Calculated properties

compound; symmetry; system; functional; remark; result; experiment
NiS (nickel(II) sulfide); Fm3̄m; -; DFT (PBE); -; "D(E) averaged from about 0.2 eV below to about 0.2 eV above EF 0.660 states/eV per atom; average Fermi velocity 6.871 10⁵ m/s"; -
alpha-lead fluoride; -; (001) facet, 3.8 Å film; HSE06@PBE; -; theoretical minimum vertical band gap 5.909 eV; bulk PbF2 (Fm-3m): band gap = 5.84 eV (298 K, reflectance)
ordered In₀.₅Ga₀.₅As; P3m1; neutral In-on-As antisite defect (next to 3 Ga and 1 In), 36-atom cell; hybrid DFT (HSE06); doubtful; net spin magnetic moment per cell 0.000 μB; -
willemite-II silicon nitride; -; -; DFT (r2SCAN); -; "theoretical maximum bandgap in the neighbourhood of the Fermi energy 4.730 eV; theoretical ε(lowest unoccupied) − ε(highest occupied) 4.730 eV"; Si3N4 (amorphous): band gap = 5.0 eV (stoichiometric)
monoclinic hafnium oxide; P2₁/c; (001) facet, 10.3 Å film; HSE03; -; ionization energy 7.98 eV; -
ordered Si₀.₅Ge₂.₅N₄; I4̄; Ga-on-Ge substitution (site 2 of 2), 20% Ga; DFT (PBEsol); -; "net spin magnetic moment per cell 0.995 μB; maximum local spin moment 0.062 μB"; -
Al₄As₅B; R3m; neutral As-on-Al antisite defect (site 2 of 4), 40-atom cell, from the pure elements; DFT (LDA); doubtful: it includes the strain energy of another functional's geometry; E_f 1.95 eV; -
NiSi (nickel monosilicide); Pmmn; (100) facet, 8.8 Å film; optB88-vdW; -; electron work function 4.86 eV; NiSi (Pnma): work function = 4.82 eV
M'-yttrium tantalate; P2/c; -; MACE-MPA-0+D3(BJ) (machine-learned potential); -; volume 12.4 Å³/atom; volume = 12.21 Å³/atom (diffraction)
ordered Rb₀.₅K₀.₅Cu₃S₂; Cm; -; PET-MAD-S 1.6 (machine-learned potential); -; K0 47 GPa; -
O₅TaV; P2₁/m; two-dimensional structure, 2 layers; PBE+D3(BJ); -; ionization energy 8.56 eV; -
FeCo2O4; Fd-3m; -; DFT (PBE); -; net magnetization 0.57 Bohr magnetons per atom; saturation moment per atom = 0.14 μB (spinel, 0 K)
InBNSb; P3m1; (11-20) surface, 7.2 Å film; DFT (r2SCAN); -; electron affinity 4.20 eV; -
MgSe (magnesium selenide); -; (112̄0) thin film, about 8 Å thick; r²SCAN+rVV10; -; ionization energy 6.60 eV; -
CdMoO₆Te; P4̄2₁m; two-dimensional structure, 1 layer; PBE+D3(BJ); -; "mean nearest-neighbour (NN) spacing 1.867 Å; out-of-plane distance between the outermost atoms 7.891 Å; unit cell dimension a 5.270 Å"; -
AlPO₄ (aluminum phosphate); I4̄; under -1% of biaxial strain in the (001) plane; HSE03; -; "theoretical maximum bandgap in the neighbourhood of the Fermi energy 7.341 eV; theoretical ε(lowest unoccupied) − ε(highest occupied) 7.341 eV"; unstrained AlPO4 (phase not stated): optical gap = 8.1 eV
Cu3Al2; -; (001) film, about 8 Å thick ({210} on the underlying cubic axes), with Sn for the outermost Al; DFT (PBEsol); -; "mean nearest-neighbour (NN) spacing 2.452 Å; out-of-plane distance between the outermost atoms 7.810 Å; nearest-neighbour separation between a substitutional atom and the host film 2.440 Å"; -
CdPSe3; R-3; sheet, 1 layer; LAK; -; ionization energy 6.03 eV; -
chalcopyrite AgAlSe2; I-42d; neutral Ag vacancy, 32-atom cell, from the pure elements; DFT (PBEsol); -; E_f 0.84 eV; -
ordered ZnSi₀.₅Ge₀.₅As₂; I4̄; Al-on-Si substitution, 1 in 4; DFT (PBE); -; substitution energy -0.16 eV; -
C₆GeSi₃Sn₂; P6̄2m; -; DFT (LDA); -; maximum zone-centre vibrational frequency of the computational cell 1039 1/cm; -
CdMg₂O₆Zn₃; P31m; -; AM05; -; "directionally averaged hole effective mass (harmonic mean) 0.663 mₑ; ΔH_mix relative to CdZnO₂ (P3m1) and MgZnO₂ (P3m1) -10.45 meV atom⁻¹"; -
ordered Zr₀.₅Ti₀.₅O₂; P2₁; (001) facet, 5.1 Å film; r²SCAN+rVV10; -; electron affinity 1.71 eV; -
Ta₂O₅ (tantalum pentoxide); Pmmn; (010) facet, 13.0 Å film; DFT (PBEsol); -; electron affinity 4.73 eV; Ta2O5 (phase not stated): electron affinity = 3.3 eV